When wurtz-stannite Cu2HgSiS4 is calculated with HSE06, the calculated widest gap near the Fermi level is 1.662 eV and the calculated gap between filled and empty levels is 1.662 eV.
When NiAuBi3 (P21/m, #11) is calculated with MACE-MPA-0 (machine-learned potential), the volume is 25.6 Å³ per atom.
We ran PBEsol on MoWRh6Al4 (I4/mmm, #139) and found that its density of states within about 0.4 eV of the Fermi level is 0.406 states/eV per atom, its shear modulus (Hill average) is 136.8 GPa, its Young's modulus (Hill average) is 345.6 GPa, its highest zone-centre vibration of the computed cell is 384.1 cm⁻¹, its energy of mixing from WRh3Al2 and MoRh3Al2 in the P4/mmm structure is -1.673 meV/atom and its Poisson's ratio (Hill average) is 0.263.
We ran rMS-RPBEl on Ta substituting for Mo in MoPd6Al (P4/mmm, #123) (1 in 4) (remark: doubtful: it includes the strain energy of another functional's geometry) and found that its substitution energy is -2.06 eV.
We ran HSE06 on the (110) surface of Ti3NSe (Cmcm) (6.1 Å film) and found that its work function is 3.56 eV.
When Pb substituting for Au in A15 Ti3Au (1 in 8) is calculated with r2SCAN, the lattice constant a is 5.108 Å, the mean distance from the doped site to its 12 nearest neighbours is 2.923 Å and the change in volume per atom is 1.395 %.
We ran PBEsol+SOC on the (11-20) surface of CoPtNiAl (R3m) (4.0 Å film) and found that its calculated band gap is 0.00 eV.
We ran PBEsol on BaNiO3 (P63mc, #186) and found that its lattice constant a is 5.587 Å and its lattice constant c is 4.792 Å. When it is measured, a = 5.631, c = 4.808 Å (diffraction).
When Pt9ZnSn2 (P4/mmm, #123) is calculated with optB88-vdW, the density of states within about 0.4 eV of the Fermi level is 0.545 states/eV per atom.
We ran r2SCAN on Si substituting for P in BeGePAs (I212121, #24) (1 in 16) and found that its lattice constant a is 5.282 Å, its lattice constant b is 5.308 Å, its lattice constant c is 10.63 Å, its mean distance from the doped site to its 4 nearest neighbours is 2.302 Å and its change in volume per atom is 0.207 %.
We ran r2SCAN on neutral antisite Sc on the Al sublattice (site 1 of 2) in Sc3In3Al2N8 (P3m1, #156) (32-atom cell) and found that its mean outward shift of the defect site's first shell of neighbours is 0.148 Å and its largest shift of a host atom is 0.157 Å.
When Hg3Zn4Te7 (Cm, #8) is calculated with HSE06 (remark: doubtful: it includes the strain energy of another functional's geometry), the energy of formation is -0.46 eV per atom.